DFT results

Se (Pbam)
functional: DFT-LDA
computed Eg: 0.00 eV
lab value: Se (hexagonal selenium, P3121): band gap 1.8 eV (quoted experimental value)

ZnSiN2 (P3m1), (11-20) surface, 9.2 Å film
functional: PBE0@PBE
computed Eg: 3.18 eV

cubic Co3Ir (Pm-3m)
functional: r²SCAN+rVV10
computed Eg: 0.00 eV

Tl2Ga2SeS3 (Pma2)
functional: DFT (PBEsol)
computed Eg: 0.37 eV